trigonal VWS2Se2 in P3m1, trigonal; DFT-LDA (remark: doubtful); atomic volume: 18 Å^3/atom
tetragonal Ca2AuInO4 in P4/mmm, tetragonal; MACE-MPA-0 (machine-learned potential); atomic volume: 14 Å^3/atom
cubic Ni2ScIn in Fm-3m, cubic; GGA-PBE; atomic volume: 16 Å^3/atom
monoclinic Ga2Al2Sb3As in Cm, monoclinic; SevenNet-0 (machine-learned potential); atomic volume: 28 Å^3/atom
trigonal Ni3Si5As in P3m1, trigonal; GGA-PBEsol; atomic volume: 14 Å^3/atom
B2 RuTi in Pm-3m, cubic; GGA-PBE; atomic volume: 15 Å^3/atom [observed: volume = 14.42 Å³/atom (diffraction)]
KYHf2O6 in Amm2; GGA-PBEsol; atomic volume: 14 Å^3/atom
SnC in P63mc; PET-OMAD-S (machine-learned potential); atomic volume: 16 Å^3/atom
cubic PtSi (platinum silicide) in P213, cubic; MACE-MPA-0 (machine-learned potential); atomic volume: 15 Å^3/atom [observed: PtSi (Pnma): volume = 14.79 Å³/atom (diffraction)]
rhombohedral ZnTlInO4 in R3m, rhombohedral; rVV10+U; atomic volume: 14 Å^3/atom
rhombohedral MnZnTe2 in R3m, rhombohedral; DFT-LDA (remark: not the ground state); atomic volume: 28 Å^3/atom
trigonal InGaN2 in P3m1, trigonal; revTPSS; atomic volume: 14 Å^3/atom
rhombohedral Zr2Fe2AsI in R3m, rhombohedral, at 5 GPa; GGA-PBE; atomic volume: 17 Å^3/atom
orthorhombic WMo3C4 in Pmm2, orthorhombic, +0.8% biaxial strain in the (001) plane; GGA-PBE; atomic volume: 11 Å^3/atom
Ge3Si5 in Pm; GFN1-xTB (tight binding); atomic volume: 23 Å^3/atom
La4Bi2O3 in P-6m2; SevenNet-0 (machine-learned potential); atomic volume: 27 Å^3/atom
HfTiO4 in I41md, +0.75% biaxial strain in the (001) plane; DFT-LDA; atomic volume: 11 Å^3/atom
In2GaAlAs4 in Cm; r²SCAN; atomic volume: 25 Å^3/atom
tetragonal In (indium) in I41/amd, tetragonal; GGA-PBE; atomic volume: 28 Å^3/atom [observed: In (I4/mmm): volume = 25.49 Å³/atom (diffraction)]
tetragonal GeSi11 in P-4m2, tetragonal, +1.2% biaxial strain in the (001) plane; GGA-PBE; atomic volume: 21 Å^3/atom
Cu2Sb-type diiron arsenide, -0.75% biaxial strain in the (001) plane; GGA-PBE; atomic volume: 13 Å^3/atom [observed: unstrained Fe2As (P4/nmm): volume = 13.10 Å³/atom (diffraction)]
orthorhombic CsLaZr2O6 in Amm2, orthorhombic, -1% uniaxial strain along [010]; r²SCAN; atomic volume: 15 Å^3/atom
rhombohedral CaFe2TiO6 in R3, rhombohedral; GGA-PBEsol; atomic volume: 11 Å^3/atom
trigonal WTiAl10 in P312, trigonal; EAM (force field); atomic volume: 17 Å^3/atom
WMoS4 in Pmma, at 4 GPa; PBE+D3(BJ); atomic volume: 16 Å^3/atom
trigonal AgAuCu2Sn4 in P3m1, trigonal; SevenNet-l3i5 (machine-learned potential); atomic volume: 22 Å^3/atom
tetragonal ZrNbN2 in P4/mmm, tetragonal; PET-MAD-S 1.6 (machine-learned potential); atomic volume: 11 Å^3/atom
zinc-blende SiGe; PBEsol+D3(BJ); atomic volume: 21 Å^3/atom
tetragonal Ca2TaHfO6 in P4/mmm, tetragonal, at 2.5 GPa; SevenNet-l3i5 (machine-learned potential); atomic volume: 13 Å^3/atom
monoclinic Cu2WS2Se2 in P2, monoclinic, +4.5% uniaxial strain along [010]; rev-vdW-DF2; atomic volume: 23 Å^3/atom
hexagonal VTiC2 in P-6m2, hexagonal; GGA-PBE; atomic volume: 10 Å^3/atom
PbSi4C7 in P-6, -1.5% uniaxial strain along [1-100]; PBE+D3(BJ); atomic volume: 13 Å^3/atom